First-principles data

| Crystal | Symmetry | System | Theory | Remark | Result | lab value |
|---|---|---|---|---|---|---|
| cubic Nb4Rh4Sn3Sb | P-43m | (111) in-plane biaxial strain of +1%, no out-of-plane cell relaxation | HSE06 | - | near-Fermi-level density of states (DOS, window half-width ≈ 0.4 eV) 0.744 states/eV per atom; ΔE vs. the undeformed cell 4.760 meV per atom; average of the two in-plane principal stresses (tension taken as positive) 3.827 GPa | - |
| orthorhombic Ag2ScF5 | Immm | at p = 6 GPa | r²SCAN+SOC | - | calculated band-gap energy 1.87 eV | - |
| trigonal Pb5S4Te | P3m1 | - | MACE-MPA-0 (machine-learned potential) | - | volume 36.3 Å³/atom | - |
| orthorhombic Nb3In | Cmmm | - | PBEsol | - | near-Fermi-level density of states (DOS, window half-width ≈ 0.2 eV) 0.985 states/eV per atom; Fermi velocity averaged over the Fermi surface 4.282 10⁵ m/s; orientationally averaged unscreened plasma frequency 5.826 eV; mean ρ0 × λ over crystal directions 7.894 10⁻¹⁶ Ω m² | - |
| monoclinic YSc2In2N5 | Cm | - | r²SCAN | - | smallest first-neighbour distance of scandium 2.237 Å; maximum first-shell Sc–neighbour separation r_max 2.359 Å | - |
| rhombohedral NiGeO3 | R3c | at the lattice parameters of NiSnO3 | r²SCAN | - | mean nearest-neighbour distance 1.915 Å; mean distance between the germanium site and the 6 closest atoms 2.041 Å | - |
| beta-Ga2O3 | C2/m | +2% axial strain along [010] at fixed cross-section | r²SCAN | - | ΔE vs. the undeformed cell 4.483 meV per atom; tension-positive uniaxial stress 6.712 GPa | - |
| rhombohedral Nb2TaV3 | R-3m | - | HSE06 | - | ΔEf -0.02 eV atom⁻¹ | - |
| AlSb | P42/mnm | - | sX-LDA | - | volume 29.4 Å³/atom | AlSb (F-43m): volume 28.86 Å³/atom (diffraction) |
| hexagonal Ca2SeTe | P-6m2 | - | PET-OMAD-S (machine-learned potential) | - | volume 34.9 Å³/atom | - |
| monoclinic Zr2TaNbO8F2 | P2 | biaxial ε∥ = +0.75%, (001) plane | r²SCAN | - | calculated smallest direct gap 3.712 eV | - |
| tetragonal MgMo2Si2 | P4/mbm | - | HSE06 | - | ΔEf -0.38 eV atom⁻¹ | - |
| monoclinic AlNbO4 | P2/c | biaxial ε∥ = -1%, (100) plane | r²SCAN | without LO-TO splitting | ω_max(Γ) 851 1/cm | - |
| tetragonal CsZn4P2As | P4/mmm | - | r²SCAN | - | wavenumber of the lowest-lying optical phonon at the Brillouin zone centre (negative if imaginary) 38.41 1/cm | - |
| HgGaBr4 | P-1 | on the lattice of HgGaCl4 | HSE06+D3(BJ) | - | calculated smallest direct gap 3.450 eV | - |
| orthorhombic LuCuOS | Cmme | - | r²SCAN | - | ΔEf -2.18 eV atom⁻¹ | - |